When CrNb6OsRu4 in #71 is calculated with PET-OMat-S (machine-learned potential), the B_0 is 224 GPa. We ran HSE06 hybrid DFT on CsZnP in P-6m2 and found that its B_0 is 36 GPa. We ran PET-OMat-S (machine-learned potential) on B2In3Sb5 in #119 and found that its B_0 is 52 GPa. We ran MACE-MPA-0 (machine-learned potential) on AsCoSc2 in #38 and found that its B_0 is 99 GPa. We ran MACE-MPA-0 (machine-learned potential) on N4Sc3V in #13 and found that its B_0 is 220 GPa. When Ge2Mo2Si4W in #12 is calculated with PET-MAD-S 1.6 (machine-learned potential), the B_0 is 186 GPa. When PbTaNO2 in P4/mmm is calculated with SevenNet-l3i5 (machine-learned potential), the B_0 is 198 GPa. We ran SevenNet-l3i5 (machine-learned potential) on O6Ru2V in #113 and found that its B_0 is 216 GPa. When TiMo7 in Cmmm is calculated with EAM (force field), the B_0 is 234 GPa. When Ag4Au5Pd in #10 is calculated with r2SCAN meta-GGA, the B_0 is 135 GPa. We ran SevenNet-0 (machine-learned potential) on P3SbSi2Zn2 in #5 and found that its B_0 is 68 GPa. We ran MACE-MPA-0 (machine-learned potential) on CuHfLiSn4Zr in #25 and found that its B_0 is 92 GPa. When Au4Li3 in Immm is calculated with DFT (PBEsol), the B_0 is 82 GPa. We ran PET-OMat-S (machine-learned potential) on BrILi2 in #123 and found that its B_0 is 21 GPa. We ran PET-OMat-S (machine-learned potential) on Br6CeCs2 in #164 (in the unit cell of Cs2CeCl6) and found that its B_0 is 20 GPa. When CsLiS2Zn in #119 is calculated with DFT (PBEsol), the B_0 is 34 GPa. We ran MACE-MPA-0 (machine-learned potential) on CoInPt6 in #123 (remark: not the ground state) and found that its B_0 is 211 GPa. When Ag4In2SbSn in #6 is calculated with MACE-MPA-0 (machine-learned potential) (remark: doubtful: it relaxed to a cell whose proportions differ from the given one's by over 8%), the B_0 is 51 GPa. When NpSi3 in #123 is calculated with MACE-MPA-0 (machine-learned potential), the B_0 is 126 GPa. We ran DFT (PBEsol) on HfIn4TiZr4 in #83 and found that its B_0 is 107 GPa. We ran DFT (PBEsol) on Ag2AuCdSc4 in #166 and found that its B_0 is 93 GPa. We ran DFT (PBEsol) on Ag4Bi3Mg4Sb in #107 and found that its B_0 is 56 GPa. When CuNb4RuW2 in #166 is calculated with SevenNet-0 (machine-learned potential), the B_0 is 202 GPa. We ran r2SCAN meta-GGA on Ge4Sc8Se3Te in #166 (in the unit cell of Sc8Si4TeSe3) (remark: doubtful: differences from other cells or methods may come from unequal k-meshes, smearings or other settings) and found that its B_0 is 80 GPa. When Sc4SnTe3 in Pm-3m is calculated with GAM, the B_0 is 54 GPa. When Ba3MoN3 in #63 is calculated with PET-OMat-S (machine-learned potential), the B_0 is 45 GPa. We ran DFT (PBEsol) on BeCdHgS3 in #8 and found that its B_0 is 69 GPa. When spinel Al2CdO4 (4 GPa) is calculated with DFT (PBEsol), the B_0 is 205 GPa. We ran DFT (PBEsol) on Cs2AuBi in Cmcm and found that its B_0 is 12 GPa. When GeZr2 in #129 is calculated with DFT (PBEsol), the B_0 is 126 GPa. When rock-salt InN in #225 (in the unit cell of HfN) is calculated with CHGNet 0.3.0 (machine-learned potential), the B_0 is 333 GPa. In the lab, unstrained InN (Fm-3m) shows a bulk modulus of 170 GPa. When CIn2S in #115 is calculated with DFT (PBEsol), the B_0 is 86 GPa.